First-principles data

crystal, symmetry, case, functional, remark, result, experiment
ilmenite-type MgSnO3, R-3, -, revPBE+D3(BJ), -, computed energy gap 2.60 eV, "MgSnO3 (phase not stated): optical gap 3.38 eV (film, direct allowed, spray-deposited from 1:1 Mg:Sn solution, annealed at 500 C, Tauc plot)"
PdSeS, "Pca21, no. 29", "(1 0 0) surface, 11.6 Å film", DFT (PBEsol), doubtful, density of states N(E) averaged over approximately E_F ± 0.2 eV 0.226 states/eV per atom, -
ordered Mg0.25Zn0.75O, "P-43m, no. 215", -, rigid-ion Morse (force field), -, VRH shear modulus G 35.83 GPa; VRH Young's modulus 99.23 GPa; mixing energy relative to ZnO and MgO in the F-43m structure -0.14 meV per atom, -
MoWS2Se2, "P-6m2, no. 187", "point defect S(Mo)^0, 24-atom cell, from the pure elements", PBE+D3(BJ), -, formation enthalpy 5.03 eV, -
Sb2SSeTe, "R3m, no. 160", "two-dimensional structure, 1 layer", r2SCAN+D4, doubtful: it includes the strain energy of another functional's geometry, formation energy -0.18 eV per atom, -
β-Si3N4, -, "(0001) surface, 4.4 Å film", RPBE, -, electron affinity 4.46 eV, Si3N4 (amorphous): electron affinity 2 eV
AgHgAsS3, Cc, "neutral Hg vacancy, 36-atom cell", r2SCAN meta-GGA, -, average outward movement of the atoms coordinating the defect site 0.099 Å; largest host-atom relaxation distance 0.612 Å, -
MoWGeSi3, "Amm2, no. 38", "(0 1 0) surface, 4.6 Å film", r2SCAN+rVV10, -, density of states N(E) averaged over approximately E_F ± 0.2 eV 0.547 states/eV per atom, -
scheelite-type ZrGeO4, -, -, SevenNet-l3i5 (machine-learned potential), -, atomic volume 10.8 A^3/atom, volume 10.41 Å³/atom (diffraction)
B2 AlNi, -, "(1 1 0) surface, 10.2 Å film", DFT (PBEsol), -, density of states N(E) averaged over approximately E_F ± 0.2 eV 0.505 states/eV per atom, -
Ge7C, "P-3m1, no. 164", -, optB86b-vdW, doubtful: it includes the strain energy of another functional's geometry, formation energy 0.36 eV per atom, -
A15 Nb3Sb, -, -, rSCAN, -, computed energy gap 0.00 eV, "band gap 0 eV (a metal, no gap)"